Computed values

| formula | symmetry | case | theory | atomic volume [Å3/atom] | expt. |
|---|---|---|---|---|---|
| Mo | Im-3m | -0.75% isotropic strain within the (001) plane | EAM (force field) | 15.5 | unstrained Mo (Im-3m): volume 15.59 Å³/atom (diffraction) |
| ScPb2NbO6 | Amm2 | - | vdW-DF | 14.9 | - |
| GaInO3 (gallium indium oxide) | R3c | - | DFT-PBEsol | 11.1 | GaInO3 (P63/mmc): volume 11.42 Å³/atom (diffraction) |
| Ag1 B1 O2 | P2_1/c | - | DFT-PBEsol | 11.3 | - |